Band gap, by material and method

LaGa2 (P6/mmm)
- measured: 0 eV (a metal, no gap)
- calculated, rev-vdW-DF2: 0.00 eV
- calculated, HSE06 hybrid DFT: 0.00 eV
- calculated, GGA-PBEsol: 0.00 eV
- calculated, LDA+SOC: 0.00 eV
- calculated, LDA (VWN): 0.00 eV
- calculated, DFT-LDA: 0.00 eV
- calculated, r²SCAN+D3(BJ): 0.00 eV
- calculated, GGA-PBE: 0.00 eV

Ag2PbGeS4 (Ama2)
- measured: 1.68 eV (orthorhombic)
- measured: 1.82 eV (absorption onset)
- calculated, an optimally tuned hybrid with spin-orbit coupling: 1.98 eV
- calculated, HSE06@PBE: 2.33 eV
- calculated, GGA-PBEsol: 0.00 eV
- calculated, DFT-LDA: 1.21 eV
- calculated, r2SCAN meta-GGA: 1.72 eV
- calculated, mBJ: 2.04 eV
- calculated, HSE06 hybrid DFT: 2.31 eV
- calculated, GGA-PBE: 0.00 eV

Fe3Al2Si3 (P-1)
- measured: 0.18 eV (polycrystal, Arrhenius plot of resistivity)
- calculated, DFT-LDA: 0.20 eV
- calculated, MS2: 0.59 eV
- calculated, HSE06 hybrid DFT: 1.00 eV
- calculated, r²SCAN+rVV10: 0.41 eV
- calculated, PBE0: 1.69 eV
- calculated, GGA-PBEsol: 0.23 eV
- calculated, r2SCAN meta-GGA: 0.41 eV
- calculated, GGA-PBE: 0.23 eV

K2SnAs2S6 (P-3)
- measured: 1.89 eV (optical gap, at an unstated temperature, by diffuse reflectance, on a powder)
- calculated, GGA-PBEsol: 1.22 eV
- calculated, r2SCAN meta-GGA: 1.34 eV
- calculated, GGA-PBE: 1.00 eV
- calculated, an optimally tuned hybrid with spin-orbit coupling: 2.32 eV
- calculated, HSE06 hybrid DFT: 1.93 eV
- calculated, DFT-LDA: 1.10 eV
- calculated, GW (G0W0@r²SCAN): 2.24 eV
- calculated, GW (G0W0@PBE): 2.18 eV

RhAs2 (P21/c)
- measured: 1.15 eV (optical gap, 300 K, direct)
- calculated, evGW0@r²SCAN: 0.91 eV
- calculated, GGA-PBEsol: 0.27 eV
- calculated, HSE06 hybrid DFT: 0.73 eV
- calculated, mBJ: 0.41 eV
- calculated, DFT-LDA: 0.32 eV
- calculated, r2SCAN meta-GGA: 0.43 eV
- calculated, r²SCANh: 0.81 eV
- calculated, GGA-PBE: 0.23 eV

C44H28 (P-1)
- measured: 1.84 eV (optical gap, single crystal, 20 K, transmission EELS)
- measured: 1.78 eV (optical gap, 10 K, reflectance and transmission)
- calculated, r²SCAN+D4: 0.65 eV
- calculated, r²SCAN+rVV10: 1.08 eV
- calculated, SCC-DFTB+LJ (tight binding): 1.36 eV
- calculated, DFT-LDA: 0.72 eV
- calculated, SCAN+rVV10: 0.60 eV
- calculated, HSE06+D3: 1.26 eV
- calculated, HISS: 1.33 eV

InMo3Se3 (P63/m)
- measured: 0 eV (a metal, no gap)
- calculated, WC: 0.00 eV
- calculated, r²SCAN+rVV10: 0.00 eV
- calculated, GGA-PBE: 0.00 eV
- calculated, RPBE: 0.00 eV
- calculated, r2SCAN meta-GGA: 0.00 eV
- calculated, DFT-LDA: 0.00 eV
- calculated, HSE06 hybrid DFT: 0.00 eV
- calculated, GGA-PBEsol: 0.00 eV

plagionite (Pb5Sb8S17)
- measured: 1.53 eV (powder, diffuse reflectance absorption edge)
- measured: 1.5 eV (plagionite)
- calculated, r²SCAN+rVV10: 1.62 eV
- calculated, HSE06 hybrid DFT: 2.00 eV

3R-AgRhO2
- measured: 1.7 eV (powder, diffuse reflectance)
- calculated, evGW0: 1.28 eV
- calculated, an optimally tuned hybrid with spin-orbit coupling: 1.60 eV
- calculated, GW (G0W0@r²SCAN): 1.45 eV
- calculated, r2SCAN meta-GGA: 0.86 eV
- calculated, GGA-PBEsol: 0.41 eV
- calculated, GGA-PBE: 0.48 eV
- calculated, rSCAN: 0.81 eV
- calculated, HSE06 hybrid DFT: 2.11 eV

UPd2Si2 (I4/mmm)
- measured: 0 eV (ThCr2Si2 type, a metal, no gap)
- calculated, r2SCAN meta-GGA: 0.00 eV
- calculated, LDA (VWN): 0.00 eV
- calculated, LDA+SOC: 0.00 eV
- calculated, HSE06 hybrid DFT: 0.00 eV
- calculated, DFT-LDA: 0.00 eV
- calculated, HISS: 0.00 eV
- calculated, GGA-PBEsol: 0.00 eV
- calculated, GGA-PBE: 0.00 eV

orthorhombic CuGeO3 (Pmma)
- measured: 3.5 eV (optical gap, roughly, at an unstated temperature, from the absorption edge)
- calculated, HSEsol: 3.99 eV
- calculated, SOGGA: 0.00 eV
- calculated, HSE06 hybrid DFT: 3.95 eV
- calculated, GGA-PBE: 0.93 eV
- calculated, DFT-LDA: 0.00 eV
- calculated, GGA-PBEsol: 0.73 eV
- calculated, PBE0: 4.92 eV
- calculated, r2SCAN meta-GGA: 1.72 eV

TaP (I41md)
- measured: 0 eV (metallic, no gap)
- calculated, HSE06 hybrid DFT: 0.00 eV
- calculated, r2SCAN meta-GGA: 0.00 eV
- calculated, r²SCAN+D3(BJ): 0.00 eV
- calculated, rSCAN: 0.00 eV
- calculated, GGA-PBE: 0.00 eV
- calculated, OFR2: 0.00 eV
- calculated, HSE03: 0.00 eV
- calculated, GGA-PBEsol: 0.00 eV